Calculated properties

MgCd3S2Te2 (Fmm2)
functional: DFT (r2SCAN)
mean atomic volume: 29.4 Å3/atom

inverse spinel Mg$_{2}$SnO$_{4}$ (Imma)
functional: DFT (r2SCAN)
softest optical mode frequency at q = 0 (negative if unstable): 122.8 1/cm
average lattice thermal conductivity at 300 K: 23.89 W/m-K
mean κ$_{lat}$ of the monoisotopic crystal at T = 300 K: 24.86 W/m-K

LaCo$_{5}$Al$_{2}$ (I4/mmm)
functional: DFT (PBEsol)
polycrystalline shear wave velocity: 2.814 km/s
Debye temperature from elastic wave velocities: 401.0 K

NaOsO$_{3}$ (R$\bar{3}$c)
functional: DFT (PBEsol)
largest atomic spin magnetic moment: 0.692 μB
experiment: NaOsO3 (Pnma): ordered moment = 1 μB (for Os, by neutrons and x-rays)

Y4AsP2Se (P2/m), +0.75% biaxial strain in the (001) plane
functional: DFT (r2SCAN)
first-shell Se bond distance (max.): 2.945 angstrom
lattice strain Δd/d$_{0}$ of the (001) planes: -0.551 %

Al$_{2}$BiSe (R$\bar{3}$m)
functional: rev-vdW-DF2
remark: doubtful
Fermi-surface average of v$_{F}$: 9.018 10⁵ m/s

Sn$_{4}$Te$_{3}$Se (C2)
functional: optB86b-vdW
remark: doubtful: it includes the strain energy of another functional's geometry
E$_{form}$: -0.19 eV per atom

chalcopyrite-type ZnGeP$_{2}$, biaxially strained by -1.5% in the (001) plane
functional: PET-OMat-S+D3(BJ) (machine-learned potential)
mean atomic volume: 19.4 Å3/atom
experiment: unstrained ZnGeP2 (I-42d): volume = 20.05 Å³/atom (diffraction)

Heusler NbRu$_{2}$Ga
functional: HISS
remark: without LO-TO splitting
maximum zone-center phonon frequency (no LO-TO splitting): 265 1/cm

KLiSe (P-6m2)
functional: G0W0+BSE
refractive index at 589 nm including excitonic effects: 2.048

AlSc$_{4}$Zr (P4/mmm)
functional: DFT (r2SCAN)
E$_{form}$: -0.16 eV per atom

Mn$_{2}$Fe$_{2}$Ni (I4mm), +1% uniaxial strain parallel to [001]
functional: DFT (r2SCAN)
mean atomic volume: 13.0 Å3/atom

TiNb$_{2}$C$_{2}$ (R$\bar{3}$m)
functional: BEEF-vdW
E$_{form}$: -0.70 eV per atom

Li$_{2}$ZrGeN$_{2}$O$_{2}$ (Pmm2)
functional: DFT (r2SCAN)
E$_{form}$: -1.60 eV per atom

kesterite AgCuZnSnSe$_{4}$
functional: PET-OMat-S (machine-learned potential)
average lattice thermal conductivity at 300 K: 2.591 W/m-K
lattice thermal conductivity perpendicular to the c axis at 300 K: 2.640 W/m-K
phonon thermal conductivity along the c-axis at 300 K: 2.494 W/m-K
mean κ$_{lat}$ of the monoisotopic crystal at T = 300 K: 2.605 W/m-K

SrNiSi (P4/nmm), biaxially strained by +1% in the (001) plane
functional: hybrid DFT (HSE06)
mean atomic volume: 23.8 Å3/atom